r2SCAN+rVV10 gives orthorhombic TaCs3Te4 in Pnma, no. 62 (temperature: 300) a max. principal κL (300 K, BTE, r2SCAN) of 0.18 W m⁻¹ K⁻¹, an isotope-pure κph at T = 300 K, averaged over directions (BTE, r2SCAN) of 0.16 W m⁻¹ K⁻¹, a τ_4ph⁻¹/τ_tot⁻¹ for heat-carrying modes (r2SCAN-BTE, T = 300 K) of 26.3 %, a r2SCAN BTE mean free path Λ50 at 50% thermal conductivity accumulation at 300 K of 1.8 nm, a r2SCAN phonon thermal conductivity in the a direction at 300 K from Boltzmann transport theory of 0.15 W m⁻¹ K⁻¹ and a b-axis κl at T = 300 K obtained by solving the BTE with the r²SCAN functional of 0.18 W m⁻¹ K⁻¹. r2SCAN gives G-La2Si2O7 (temperature: 300) a max. principal κL (300 K, BTE, r2SCAN) of 1.62 W m⁻¹ K⁻¹, an isotope-pure κph at T = 300 K, averaged over directions (BTE, r2SCAN) of 1.47 W m⁻¹ K⁻¹, a τ_4ph⁻¹/τ_tot⁻¹ for heat-carrying modes (r2SCAN-BTE, T = 300 K) of 9.4 %, a r2SCAN BTE mean free path Λ50 at 50% thermal conductivity accumulation at 300 K of 10.5 nm, a r2SCAN phonon thermal conductivity in the a direction at 300 K from Boltzmann transport theory of 1.31 W m⁻¹ K⁻¹ and a b-axis κl at T = 300 K obtained by solving the BTE with the r²SCAN functional of 1.47 W m⁻¹ K⁻¹. r2SCAN predicts that tetragonal Be2SiO4 in I-42d, no. 122 (temperature: 300) has a max. principal κL (300 K, BTE, r2SCAN) of 86.18 W m⁻¹ K⁻¹, an isotope-pure κph at T = 300 K, averaged over directions (BTE, r2SCAN) of 86.74 W m⁻¹ K⁻¹, a τ_4ph⁻¹/τ_tot⁻¹ for heat-carrying modes (r2SCAN-BTE, T = 300 K) of 2.0 %, a r2SCAN BTE mean free path Λ50 at 50% thermal conductivity accumulation at 300 K of 124.4 nm, a r2SCAN phonon thermal conductivity in the a direction at 300 K from Boltzmann transport theory of 86.18 W m⁻¹ K⁻¹ and a b-axis κl at T = 300 K obtained by solving the BTE with the r²SCAN functional of 86.18 W m⁻¹ K⁻¹. r2SCAN gives ZnWN2 in P63mc (temperature: 300) (remark: without scattering by electrons) a max. principal κL (300 K, BTE, r2SCAN) of 30.08 W m⁻¹ K⁻¹, an isotope-pure κph at T = 300 K, averaged over directions (BTE, r2SCAN) of 25.13 W m⁻¹ K⁻¹, a r2SCAN phonon thermal conductivity in the a direction at 300 K from Boltzmann transport theory of 30.08 W m⁻¹ K⁻¹, a b-axis κl at T = 300 K obtained by solving the BTE with the r²SCAN functional of 30.08 W m⁻¹ K⁻¹ and a c-axis lattice thermal conductivity at 300 K from the Boltzmann transport equation with r2SCAN of 12.13 W m⁻¹ K⁻¹. r2SCAN gives FeAlN2 in P-4m2 (temperature: 300) (remark: without scattering by spins) a max. principal κL (300 K, BTE, r2SCAN) of 138.91 W m⁻¹ K⁻¹, an isotope-pure κph at T = 300 K, averaged over directions (BTE, r2SCAN) of 139.12 W m⁻¹ K⁻¹, a r2SCAN phonon thermal conductivity in the a direction at 300 K from Boltzmann transport theory of 138.91 W m⁻¹ K⁻¹, a b-axis κl at T = 300 K obtained by solving the BTE with the r²SCAN functional of 138.91 W m⁻¹ K⁻¹ and a c-axis lattice thermal conductivity at 300 K from the Boltzmann transport equation with r2SCAN of 131.96 W m⁻¹ K⁻¹. r2SCAN predicts that hexagonal ZnCa2SiTe in P63/mmc, no. 194 (temperature: 300) (remark: without scattering by electrons) has a max. principal κL (300 K, BTE, r2SCAN) of 4.77 W m⁻¹ K⁻¹, an isotope-pure κph at T = 300 K, averaged over directions (BTE, r2SCAN) of 4.43 W m⁻¹ K⁻¹, a r2SCAN phonon thermal conductivity in the a direction at 300 K from Boltzmann transport theory of 4.77 W m⁻¹ K⁻¹, a b-axis κl at T = 300 K obtained by solving the BTE with the r²SCAN functional of 4.77 W m⁻¹ K⁻¹ and a c-axis lattice thermal conductivity at 300 K from the Boltzmann transport equation with r2SCAN of 3.19 W m⁻¹ K⁻¹. r2SCAN+rVV10 predicts that tetragonal Ga3InAs4 in I-42m, no. 121 (temperature: 300) has a max. principal κL (300 K, BTE, r2SCAN) of 22.58 W m⁻¹ K⁻¹, an isotope-pure κph at T = 300 K, averaged over directions (BTE, r2SCAN) of 22.24 W m⁻¹ K⁻¹, a τ_4ph⁻¹/τ_tot⁻¹ for heat-carrying modes (r2SCAN-BTE, T = 300 K) of 9.7 %, a r2SCAN BTE mean free path Λ50 at 50% thermal conductivity accumulation at 300 K of 256.6 nm, a r2SCAN phonon thermal conductivity in the a direction at 300 K from Boltzmann transport theory of 22.58 W m⁻¹ K⁻¹ and a b-axis κl at T = 300 K obtained by solving the BTE with the r²SCAN functional of 22.58 W m⁻¹ K⁻¹. r2SCAN predicts that half-Heusler NiTiSi (temperature: 300, grain: 20) has a max. principal κL (300 K, BTE, r2SCAN) of 38.34 W m⁻¹ K⁻¹, an isotope-pure κph at T = 300 K, averaged over directions (BTE, r2SCAN) of 45.15 W m⁻¹ K⁻¹, a τ_4ph⁻¹/τ_tot⁻¹ for heat-carrying modes (r2SCAN-BTE, T = 300 K) of 3.0 %, a r2SCAN BTE mean free path Λ50 at 50% thermal conductivity accumulation at 300 K of 55.4 nm, a r2SCAN phonon thermal conductivity in the a direction at 300 K from Boltzmann transport theory of 38.34 W m⁻¹ K⁻¹ and a b-axis κl at T = 300 K obtained by solving the BTE with the r²SCAN functional of 38.34 W m⁻¹ K⁻¹. r2SCAN+rVV10 gives wurtzstannite SnZnAg2S4 a max. principal κL (300 K, BTE, r2SCAN) of 1.87 W m⁻¹ K⁻¹. r2SCAN+rVV10 predicts that tetragonal SnIn2MgP4 in I-42m, no. 121 (temperature: 300) has a max. principal κL (300 K, BTE, r2SCAN) of 25.32 W m⁻¹ K⁻¹, an isotope-pure κph at T = 300 K, averaged over directions (BTE, r2SCAN) of 26.01 W m⁻¹ K⁻¹, a τ_4ph⁻¹/τ_tot⁻¹ for heat-carrying modes (r2SCAN-BTE, T = 300 K) of 17.4 %, a r2SCAN BTE mean free path Λ50 at 50% thermal conductivity accumulation at 300 K of 394.0 nm, a r2SCAN phonon thermal conductivity in the a direction at 300 K from Boltzmann transport theory of 25.02 W m⁻¹ K⁻¹ and a b-axis κl at T = 300 K obtained by solving the BTE with the r²SCAN functional of 25.02 W m⁻¹ K⁻¹. r2SCAN predicts that MgZn7Pd2O10 in P-4m2 (temperature: 300, grain: 20) has a max. principal κL (300 K, BTE, r2SCAN) of 27.60 W m⁻¹ K⁻¹, an isotope-pure κph at T = 300 K, averaged over directions (BTE, r2SCAN) of 24.47 W m⁻¹ K⁻¹, a τ_4ph⁻¹/τ_tot⁻¹ for heat-carrying modes (r2SCAN-BTE, T = 300 K) of 9.2 %, a r2SCAN BTE mean free path Λ50 at 50% thermal conductivity accumulation at 300 K of 54.4 nm, a r2SCAN phonon thermal conductivity in the a direction at 300 K from Boltzmann transport theory of 27.60 W m⁻¹ K⁻¹ and a b-axis κl at T = 300 K obtained by solving the BTE with the r²SCAN functional of 27.60 W m⁻¹ K⁻¹. r2SCAN gives AlN in P42/mnm (temperature: 300, grain: 20) a max. principal κL (300 K, BTE, r2SCAN) of 320.70 W m⁻¹ K⁻¹, an isotope-pure κph at T = 300 K, averaged over directions (BTE, r2SCAN) of 251.43 W m⁻¹ K⁻¹, a τ_4ph⁻¹/τ_tot⁻¹ for heat-carrying modes (r2SCAN-BTE, T = 300 K) of 2.2 %, a r2SCAN BTE mean free path Λ50 at 50% thermal conductivity accumulation at 300 K of 307.1 nm, a r2SCAN phonon thermal conductivity in the a direction at 300 K from Boltzmann transport theory of 216.47 W m⁻¹ K⁻¹ and a b-axis κl at T = 300 K obtained by solving the BTE with the r²SCAN functional of 216.47 W m⁻¹ K⁻¹. In the lab, AlN (P63mc) shows a thermal conductivity of 285 W/(m K) (295 K). r2SCAN predicts that trigonal ScCuSe2 in P3m1, no. 156 (temperature: 300) has a max. principal κL (300 K, BTE, r2SCAN) of 3.78 W m⁻¹ K⁻¹, an isotope-pure κph at T = 300 K, averaged over directions (BTE, r2SCAN) of 3.46 W m⁻¹ K⁻¹, a 4ph share of heat-carrying phonon scattering at T = 300 K in r2SCAN of 12 %, a r2SCAN BTE mean free path Λ50 at 50% thermal conductivity accumulation at 300 K of 56.9 nm, a r2SCAN phonon thermal conductivity in the a direction at 300 K from Boltzmann transport theory of 3.78 W m⁻¹ K⁻¹ and a b-axis κl at T = 300 K obtained by solving the BTE with the r²SCAN functional of 3.78 W m⁻¹ K⁻¹. r2SCAN predicts that LiHg2InTe4 in I-4 (temperature: 300) has a max. principal κL (300 K, BTE, r2SCAN) of 0.74 W m⁻¹ K⁻¹, an isotope-pure κph at T = 300 K, averaged over directions (BTE, r2SCAN) of 0.71 W m⁻¹ K⁻¹, a τ_4ph⁻¹/τ_tot⁻¹ for heat-carrying modes (r2SCAN-BTE, T = 300 K) of 35.0 %, a r2SCAN BTE mean free path Λ50 at 50% thermal conductivity accumulation at 300 K of 53.1 nm, a r2SCAN phonon thermal conductivity in the a direction at 300 K from Boltzmann transport theory of 0.74 W m⁻¹ K⁻¹ and a b-axis κl at T = 300 K obtained by solving the BTE with the r²SCAN functional of 0.74 W m⁻¹ K⁻¹. r2SCAN gives monoclinic Zn2Ge2As3P in C2, no. 5 a max. principal κL (300 K, BTE, r2SCAN) of 19.68 W m⁻¹ K⁻¹. r2SCAN predicts that YSi3O in P-3m1 (temperature: 300) has a max. principal κL (300 K, BTE, r2SCAN) of 27.42 W m⁻¹ K⁻¹, an isotope-pure κph at T = 300 K, averaged over directions (BTE, r2SCAN) of 22.23 W m⁻¹ K⁻¹, a τ_4ph⁻¹/τ_tot⁻¹ for heat-carrying modes (r2SCAN-BTE, T = 300 K) of 3.9 %, a r2SCAN BTE mean free path Λ50 at 50% thermal conductivity accumulation at 300 K of 46.8 nm, a r2SCAN phonon thermal conductivity in the a direction at 300 K from Boltzmann transport theory of 27.42 W m⁻¹ K⁻¹ and a b-axis κl at T = 300 K obtained by solving the BTE with the r²SCAN functional of 27.42 W m⁻¹ K⁻¹. r2SCAN+rVV10 predicts that Sb2OSe2 in C2/m has a max. principal κL (300 K, BTE, r2SCAN) of 4.56 W m⁻¹ K⁻¹. r2SCAN+rVV10 predicts that trigonal Bi2Mg2Ca in P-3m1, no. 164 has a max. principal κL (300 K, BTE, r2SCAN) of 5.12 W m⁻¹ K⁻¹. r2SCAN gives stannite CdCu2SiTe4 in I-42m, no. 121 (temperature: 300) a max. principal κL (300 K, BTE, r2SCAN) of 5.19 W m⁻¹ K⁻¹, an isotope-pure κph at T = 300 K, averaged over directions (BTE, r2SCAN) of 4.95 W m⁻¹ K⁻¹, a τ_4ph⁻¹/τ_tot⁻¹ for heat-carrying modes (r2SCAN-BTE, T = 300 K) of 16.3 %, a r2SCAN BTE mean free path Λ50 at 50% thermal conductivity accumulation at 300 K of 111.3 nm, a r2SCAN phonon thermal conductivity in the a direction at 300 K from Boltzmann transport theory of 5.19 W m⁻¹ K⁻¹ and a b-axis κl at T = 300 K obtained by solving the BTE with the r²SCAN functional of 5.19 W m⁻¹ K⁻¹. r2SCAN+rVV10 predicts that zinc-blende GaSb in F-43m, no. 216 (temperature: 300) has a max. principal κL (300 K, BTE, r2SCAN) of 37.87 W m⁻¹ K⁻¹, an isotope-pure κph at T = 300 K, averaged over directions (BTE, r2SCAN) of 38.84 W m⁻¹ K⁻¹, a τ_4ph⁻¹/τ_tot⁻¹ for heat-carrying modes (r2SCAN-BTE, T = 300 K) of 21.9 %, a r2SCAN BTE mean free path Λ50 at 50% thermal conductivity accumulation at 300 K of 450.5 nm, a r2SCAN phonon thermal conductivity in the a direction at 300 K from Boltzmann transport theory of 37.87 W m⁻¹ K⁻¹ and a b-axis κl at T = 300 K obtained by solving the BTE with the r²SCAN functional of 37.87 W m⁻¹ K⁻¹. Measurements on it find a thermal conductivity of 32 W/(m K). r2SCAN predicts that tetragonal Ga2BeO4 in I-42d, no. 122 (temperature: 300) has a max. principal κL (300 K, BTE, r2SCAN) of 25.65 W m⁻¹ K⁻¹, an isotope-pure κph at T = 300 K, averaged over directions (BTE, r2SCAN) of 24.99 W m⁻¹ K⁻¹, a τ_4ph⁻¹/τ_tot⁻¹ for heat-carrying modes (r2SCAN-BTE, T = 300 K) of 3.1 %, a r2SCAN BTE mean free path Λ50 at 50% thermal conductivity accumulation at 300 K of 91.4 nm, a r2SCAN phonon thermal conductivity in the a direction at 300 K from Boltzmann transport theory of 23.99 W m⁻¹ K⁻¹ and a b-axis κl at T = 300 K obtained by solving the BTE with the r²SCAN functional of 23.99 W m⁻¹ K⁻¹. r2SCAN gives monoclinic V6Cd3HgAg2Sr4O24 in C2/c, no. 15 a max. principal κL (300 K, BTE, r2SCAN) of 1.10 W m⁻¹ K⁻¹. r2SCAN predicts that monoclinic InKSb3P in P21/m, no. 11 has a max. principal κL (300 K, BTE, r2SCAN) of 4.30 W m⁻¹ K⁻¹. r2SCAN gives tetragonal PdIBr in P41212, no. 92 (temperature: 300) a max. principal κL (300 K, BTE, r2SCAN) of 0.61 W m⁻¹ K⁻¹, an isotope-pure κph at T = 300 K, averaged over directions (BTE, r2SCAN) of 0.58 W m⁻¹ K⁻¹, a τ_4ph⁻¹/τ_tot⁻¹ for heat-carrying modes (r2SCAN-BTE, T = 300 K) of 12.8 %, a r2SCAN BTE mean free path Λ50 at 50% thermal conductivity accumulation at 300 K of 21.0 nm, a r2SCAN phonon thermal conductivity in the a direction at 300 K from Boltzmann transport theory of 0.56 W m⁻¹ K⁻¹ and a b-axis κl at T = 300 K obtained by solving the BTE with the r²SCAN functional of 0.56 W m⁻¹ K⁻¹. r2SCAN+rVV10 predicts that PtSiS in Pca21 (temperature: 300) has a max. principal κL (300 K, BTE, r2SCAN) of 42.88 W m⁻¹ K⁻¹, an isotope-pure κph at T = 300 K, averaged over directions (BTE, r2SCAN) of 38.16 W m⁻¹ K⁻¹, a τ_4ph⁻¹/τ_tot⁻¹ for heat-carrying modes (r2SCAN-BTE, T = 300 K) of 3.9 %, a r2SCAN BTE mean free path Λ50 at 50% thermal conductivity accumulation at 300 K of 213.0 nm, a r2SCAN phonon thermal conductivity in the a direction at 300 K from Boltzmann transport theory of 39.40 W m⁻¹ K⁻¹ and a b-axis κl at T = 300 K obtained by solving the BTE with the r²SCAN functional of 28.92 W m⁻¹ K⁻¹. r2SCAN gives LaB3O6 in C2/c (temperature: 300) a max. principal κL (300 K, BTE, r2SCAN) of 10.22 W m⁻¹ K⁻¹, an isotope-pure κph at T = 300 K, averaged over directions (BTE, r2SCAN) of 5.79 W m⁻¹ K⁻¹, a τ_4ph⁻¹/τ_tot⁻¹ for heat-carrying modes (r2SCAN-BTE, T = 300 K) of 13.1 %, a r2SCAN BTE mean free path Λ50 at 50% thermal conductivity accumulation at 300 K of 14.0 nm, a r2SCAN phonon thermal conductivity in the a direction at 300 K from Boltzmann transport theory of 6.95 W m⁻¹ K⁻¹ and a b-axis κl at T = 300 K obtained by solving the BTE with the r²SCAN functional of 3.42 W m⁻¹ K⁻¹. r2SCAN predicts that GaAl4As5 in R3m (temperature: 300) has a max. principal κL (300 K, BTE, r2SCAN) of 55.98 W m⁻¹ K⁻¹, an isotope-pure κph at T = 300 K, averaged over directions (BTE, r2SCAN) of 48.81 W m⁻¹ K⁻¹, a τ_4ph⁻¹/τ_tot⁻¹ for heat-carrying modes (r2SCAN-BTE, T = 300 K) of 12.0 %, a r2SCAN BTE mean free path Λ50 at 50% thermal conductivity accumulation at 300 K of 231.0 nm, a r2SCAN phonon thermal conductivity in the a direction at 300 K from Boltzmann transport theory of 55.98 W m⁻¹ K⁻¹ and a b-axis κl at T = 300 K obtained by solving the BTE with the r²SCAN functional of 55.98 W m⁻¹ K⁻¹. r2SCAN gives rhombohedral Pt3Ca2O8 in R-3m, no. 166 (temperature: 300) a max. principal κL (300 K, BTE, r2SCAN) of 32.43 W m⁻¹ K⁻¹, an isotope-pure κph at T = 300 K, averaged over directions (BTE, r2SCAN) of 27.26 W m⁻¹ K⁻¹, a τ_4ph⁻¹/τ_tot⁻¹ for heat-carrying modes (r2SCAN-BTE, T = 300 K) of 2.9 %, a r2SCAN BTE mean free path Λ50 at 50% thermal conductivity accumulation at 300 K of 116.4 nm, a r2SCAN phonon thermal conductivity in the a direction at 300 K from Boltzmann transport theory of 32.43 W m⁻¹ K⁻¹ and a b-axis κl at T = 300 K obtained by solving the BTE with the r²SCAN functional of 32.43 W m⁻¹ K⁻¹. r2SCAN predicts that ZrRuTe in F-43m (temperature: 300) has a max. principal κL (300 K, BTE, r2SCAN) of 18.35 W m⁻¹ K⁻¹, an isotope-pure κph at T = 300 K, averaged over directions (BTE, r2SCAN) of 20.16 W m⁻¹ K⁻¹, a τ_4ph⁻¹/τ_tot⁻¹ for heat-carrying modes (r2SCAN-BTE, T = 300 K) of 4.5 %, a r2SCAN BTE mean free path Λ50 at 50% thermal conductivity accumulation at 300 K of 53.5 nm, a r2SCAN phonon thermal conductivity in the a direction at 300 K from Boltzmann transport theory of 18.35 W m⁻¹ K⁻¹ and a b-axis κl at T = 300 K obtained by solving the BTE with the r²SCAN functional of 18.35 W m⁻¹ K⁻¹. r2SCAN+rVV10 predicts that cubic TaAu3Te4 in P-43m, no. 215 (temperature: 300) has a max. principal κL (300 K, BTE, r2SCAN) of 1.81 W m⁻¹ K⁻¹, an isotope-pure κph at T = 300 K, averaged over directions (BTE, r2SCAN) of 1.82 W m⁻¹ K⁻¹, a τ_4ph⁻¹/τ_tot⁻¹ for heat-carrying modes (r2SCAN-BTE, T = 300 K) of 22.0 %, a r2SCAN BTE mean free path Λ50 at 50% thermal conductivity accumulation at 300 K of 88.6 nm, a r2SCAN phonon thermal conductivity in the a direction at 300 K from Boltzmann transport theory of 1.81 W m⁻¹ K⁻¹ and a b-axis κl at T = 300 K obtained by solving the BTE with the r²SCAN functional of 1.81 W m⁻¹ K⁻¹. r2SCAN+rVV10 gives rhombohedral BiPbTe4 in R-3m, no. 166 (temperature: 300) a max. principal κL (300 K, BTE, r2SCAN) of 1.38 W m⁻¹ K⁻¹, an isotope-pure κph at T = 300 K, averaged over directions (BTE, r2SCAN) of 1.06 W m⁻¹ K⁻¹, a τ_4ph⁻¹/τ_tot⁻¹ for heat-carrying modes (r2SCAN-BTE, T = 300 K) of 10.5 % and a r2SCAN BTE mean free path Λ50 at 50% thermal conductivity accumulation at 300 K of 13.2 nm. r2SCAN gives zircon-type HfSiO4 (temperature: 300) a max. principal κL (300 K, BTE, r2SCAN) of 22.25 W m⁻¹ K⁻¹, an isotope-pure κph at T = 300 K, averaged over directions (BTE, r2SCAN) of 20.45 W m⁻¹ K⁻¹, a τ_4ph⁻¹/τ_tot⁻¹ for heat-carrying modes (r2SCAN-BTE, T = 300 K) of 3.2 %, a r2SCAN BTE mean free path Λ50 at 50% thermal conductivity accumulation at 300 K of 88.5 nm, a r2SCAN phonon thermal conductivity in the a direction at 300 K from Boltzmann transport theory of 19.35 W m⁻¹ K⁻¹ and a b-axis κl at T = 300 K obtained by solving the BTE with the r²SCAN functional of 19.35 W m⁻¹ K⁻¹. In experiments on it, the thermal conductivity is 11 W/(m K) (polycrystal, 295 K).